Formula & Space group & Functional & Remark & Volume [Å³ per atom] & measured \\
\hline
monoclinic Cu8Pt3 & C2/m, monoclinic & DFT-r2SCAN & - & 12.7 & - \\
cubic HfV & Pm-3m, cubic & WC & - & 17.6 & - \\
monoclinic Al6P5As & C2, monoclinic & DFT-PBEsol & - & 20.8 & - \\
monoclinic In2BP2As & Cm, monoclinic & DFT-PBEsol & - & 20.7 & - \\
orthorhombic CdZn4Se3Te2 & Imm2, orthorhombic & DFT-PBEsol & - & 25.7 & - \\
WRuNi2Si5 & C2 & DFT-PBEsol & - & 14.1 & - \\
wurtzite CdO & P63mc, hexagonal & DFT-HSE06 & - & 16.3 & CdO (Fm-3m): volume 12.95 Å³/atom (diffraction) \\
Rb2MnCu2Te4 & C2/m & DFT-PBEsol & - & 28.8 & - \\
rhombohedral Sc6TaO12 & R-3, rhombohedral & r2SCAN+rVV10 & - & 11.3 & - \\
monoclinic ZnHgSSe & Cc, monoclinic & MACE-MPA-0 (machine-learned potential) & - & 25.1 & - \\
L12 UAl3 & - & DFT-PBEsol & not the ground state & 18.8 & volume 19.23 Å³/atom (diffraction) \\
Zn2Se3O & Pn-3m & DFT-PBEsol & - & 17.8 & - \\
Co2NiAl3 & Cmmm & DFT-PBEsol & - & 11.4 & - \\
LaPdGa4 & Cmcm & DFT-PBEsol & - & 18.9 & - \\
Ba4SnP & P4/mmm & DFT-PBEsol & - & 40.9 & - \\
cubic MgHfCuZn & F-43m, cubic & DFT-r2SCAN & - & 16.3 & - \\
tetragonal LaCu2SnSb & P4/nmm, tetragonal & MACE-MPA-0 (machine-learned potential) & - & 21.9 & - \\
Cu4Ge & I4/m & HSEsol & - & 12.1 & - \\
Hf5Pd3 & P4/mmm & DFT-PBEsol & - & 18.6 & - \\
rhombohedral MgZrO3 & R-3, rhombohedral & rigid-ion Morse (force field) & - & 12.0 & - \\
monoclinic Co2Pt4Ni3 & C2/m, monoclinic & PET-OMat-S (machine-learned potential) & - & 13.1 & - \\
BaPtIn3 & I4mm & DFT-PBEsol & - & 26.2 & - \\
monoclinic Fe3Pt5Ni2 & P2/m, monoclinic & EAM (force field) & - & 12.7 & - \\
hexagonal Ca3Cu3As2Sb & P-62m, hexagonal & DFT-r2SCAN & - & 19.8 & - \\
orthorhombic LiMgLa2Rh2Si4 & C222, orthorhombic & DFT-HSE06 & - & 18.2 & - \\
tetragonal RhCu3 & I4/mmm, tetragonal & r2SCAN+SOC & - & 12.2 & - \\
monoclinic Cu4Zr2TeS5 & Cm, monoclinic & PET-OMAD-S (machine-learned potential) & - & 19.3 & - \\
hexagonal Y3MnAl3SiGe & P-6, hexagonal & MACE-MPA-0 (machine-learned potential) & - & 19.6 & - \\
monoclinic La4Zr3ScBi2Sb2 & C2, monoclinic & DFT-PBEsol & - & 27.8 & - \\
monoclinic ZrIBr & Cm, monoclinic & r2SCAN+D3(BJ)-ATM & - & 30.1 & - \\
trigonal Bi2S3 & P31c, trigonal & DFT-PBEsol & - & 24.8 & Bi2S3 (Pnma): volume 25.35 Å³/atom (diffraction) \\
monoclinic FePdNi4 & C2/m, monoclinic & EAM (force field) & - & 11.8 & - \\